Simulation summary

Crystal; Symmetry; Theory; Remark; Formation energy [eV/atom]; experimental value
CoNi2Si3Ge3; Imm2; rSCAN; doubtful: it includes the strain energy of another functional's geometry; -0.19; -
In5Sb4Bi; R3m, no. 160; SevenNet-l3i5 (machine-learned potential); -; -0.08; -
In2GaAlSb4; Cm; PBE; -; -0.13; -
HfTiS4; Pc, no. 7; PBEsol; doubtful: it includes the strain energy of another functional's geometry; -1.33; -
ZnCdSi2Bi4; I-4, no. 82; r2SCAN; -; 0.21; -
HfZr4N5; Immm, no. 71; PET-MAD-S 1.6 (machine-learned potential); -; -1.97; -
TiAlO3; R3c; PBEsol; -; -2.95; -
Ni2GeSi; Pmm2; PET-OMat-S (machine-learned potential); -; -0.30; -
HfSiO4; Cmmm; rSCAN; doubtful: it includes the strain energy of another functional's geometry; -3.24; HfSiO4 (I41/amd): formation enthalpy = -2050 kJ/mol (powder, 298 K, drop solution calorimetry)
W2GeSi3; Amm2, no. 38; PBE; doubtful: it includes the strain energy of another functional's geometry; -0.19; -
Na2TaNbO6; R3, no. 146; SCAN; doubtful: it includes the strain energy of another functional's geometry; -2.87; -
Al2Ga2PAs2Sb; P2, no. 3; PBEsol; -; -0.30; -
ScNbO4; Cmc21; r2SCAN; -; -3.27; -
WMoO4; Cmmm, no. 65; revPBE; doubtful: it includes the strain energy of another functional's geometry; -1.70; -
Mn3ZnCo2Ga2N2; Fmmm, no. 69; PET-OMat-S (machine-learned potential); -; -0.14; -
Al4P3N; P-43m, no. 215; PBE; doubtful: it includes the strain energy of another functional's geometry; -0.65; -
GaBAl4N6; Cm, no. 8; LDA; doubtful: it includes the strain energy of another functional's geometry; -1.41; -
In2PAs; Pm, no. 6; LAK; doubtful: it includes the strain energy of another functional's geometry; -0.44; -
SnSi5; Amm2, no. 38; PET-MAD-S 1.6 (machine-learned potential); -; 0.10; -
Ta3Nb3CN2; P3, no. 143; LAK; doubtful: it includes the strain energy of another functional's geometry; -0.89; -
Sn2STe; R-3m, no. 166; r2SCAN; doubtful: it includes the strain energy of another functional's geometry; -0.31; -
WPt; Pmma; PBE; -; -0.25; -
Ta2V2CN3; Fmm2, no. 42; PBE; -; -0.88; -
Ba2SrSn3O9; P-3m1, no. 164; AM05; doubtful: it includes the strain energy of another functional's geometry; -2.17; -
CsYCdSe3; Cmcm, no. 63; PBE; -; -1.38; -
KAlMo2O8; P-3m1, no. 164; PBE; -; -2.32; -
HfNb2CN2; P-3m1, no. 164; PBE; -; -1.16; -
W2Mo2S5Se3; Cm, no. 8; r²SCAN+rVV10; doubtful: it includes the strain energy of another functional's geometry; -0.88; -
NaNbO3; C2/c; r2SCAN; -; -2.68; NaNbO3 (orthorhombic, Pbcm): formation enthalpy = -1287 kJ/mol (298 K)
Hf3ZrSi4Se2S2; I4mm, no. 107; r2SCAN; -; -1.20; -
GaAlNP; P3m1, no. 156; PBEsol; -; -0.41; -
LiAg2Ge; Fm-3m, no. 225; MACE-MPA-0 (machine-learned potential); -; -0.16; -